formula; space group; method; volume [A^3/atom]; measured
O8Pb3Sr2; C2/m; r²SCAN; 16.4; -
Ga2Y; I41/amd; r²SCAN; 20.9; Ga2Y (P6/mmm): volume 21.05 Å³/atom (diffraction)